Ti$_{2}$CN in #160 was studied in BLYP, where its V/N equals 13 Å³ per atom. IrS$_{2}$ (iridium disulfide) in #136 was studied in r²SCAN, where its V/N equals 18 Å³ per atom. As measured, IrS2 (Pnma) has a volume of 16.54 Å³/atom (diffraction). Within r²SCAN+SOC, zinc-blende ZnTe is found to have a computed band-gap energy of 1.5 eV. In the lab, ZnTe (F-43m) shows a band gap of 2.26 eV (298 K). Within PBE+D3(BJ), rock-salt lithium fluoride is found to have a computed smallest direct gap of 9.350 eV. As measured, LiF (Fm-3m) has a band gap of 13.6 eV (direct, at zone centre). TaN in P-62m was studied in GGA-PBEsol, where its V/N equals 11 Å³ per atom. When it is measured, the volume is 11.34 Å³/atom (diffraction). zinc-blende boron arsenide (ε = +2.4% along [001], all other strain components zero) was studied in GFN1-xTB (tight binding), where its computed band-gap energy equals 1.2 eV. When unstrained BAs (zincblende, F-43m) is measured, the band gap is 1.82 eV. Be$_{3}$ZnSe$_{4}$ in #215 was studied in PET-OMAD-S (machine-learned potential), where its V/N equals 18 Å³ per atom. β-cristobalite silica in #122 (under 2 GPa pressure) was studied in GGA-PBEsol, where its elastic tensor component C$_{33}$ equals 89.46 GPa, its elastic tensor component C$_{44}$ equals 22.98 GPa, its Hill-averaged Poisson ratio equals 0.131, its longitudinal wave speed c$_{L}$ in a polycrystal equals 5.284 km s⁻¹, its transverse acoustic velocity v$_{T}$ in polycrystalline form equals 3.443 km s⁻¹ and its θ$_{D}$ from the mean sound velocity equals 467.1 K. Experiment gives SiO2 (amorphous) at ambient pressure a Poisson's ratio of 0.17, a transverse speed of sound of 3700 m/s and a Debye temperature of 491 K (298 K, from elastic constants, from room-temperature elastic data). Experiment gives SiO2 (quartz, P3121) at ambient pressure a longitudinal speed of sound of 6.05 km/s. ordered Zr$_{0.5}$Hf$_{0.5}$C in #123 was studied in PET-OMAD-S (machine-learned potential), where its V/N equals 12 Å³ per atom. IrRhAl$_{2}$ in #156 was studied in WC, where its density of states N(E) averaged over approximately E$_{F}$ ± 0.2 eV equals 0.694 states/eV per atom and its average v$_{F}$ equals 4.502 10⁵ m/s. MgZnO2 in P4/mmm (+4.5% shear strain between [001] and [100]) was studied in GGA-PBE, where its computed smallest direct gap equals 2.766 eV. Measurements on MgZnO2 (alloy, P63mc) find a band gap of 4.5 eV (film). ThCr2Si2-type SrCo$_{2}$Si$_{2}$ was studied in PET-OMAD-S (machine-learned potential), where its V/N equals 16 Å³ per atom. L10 AuCu in P4/mmm (at 9 GPa) was studied in GGA-PBEsol, where its bulk modulus K equals 218 GPa. Experiment gives AuCu (alloy, Fm-3m) at ambient pressure a bulk modulus of 163 GPa ((C11+2C12)/3 from measured elastic constants). Within SevenNet-0 (machine-learned potential), MgAuSn in #186 is found to have an elastic tensor component C$_{44}$ of 13.49 GPa, a Hill-averaged Poisson ratio of 0.430, a longitudinal wave speed c$_{L}$ in a polycrystal of 2.831 km s⁻¹, a transverse acoustic velocity v$_{T}$ in polycrystalline form of 0.991 km s⁻¹ and a θ$_{D}$ from the mean sound velocity of 118.1 K. TaRuRhTi in #99 was studied in GGA-PBEsol, where its elastic tensor component C$_{13}$ equals 176.8 GPa, its elastic tensor component C$_{33}$ equals 373.3 GPa, its elastic tensor component C$_{44}$ equals 78.25 GPa, its direction-averaged Drude plasma frequency equals 5.300 eV, its ħω_p,ab equals 5.172 eV and its Drude plasma frequency for light polarized along c equals 5.546 eV. Within PET-OMAD-S (machine-learned potential), Sn4Sb3As in Pm-3m is found to have a shear modulus (VRH average) of 26.72 GPa, an E$_{VRH}$ of 69.45 GPa, a maximum zone-centre phonon frequency ω$_{max}$ of the modelled cell of 135.1 cm-1, a Hill-averaged Poisson ratio of 0.300, a longitudinal wave speed c$_{L}$ in a polycrystal of 3.645 km s⁻¹ and a transverse acoustic velocity v$_{T}$ in polycrystalline form of 1.950 km s⁻¹.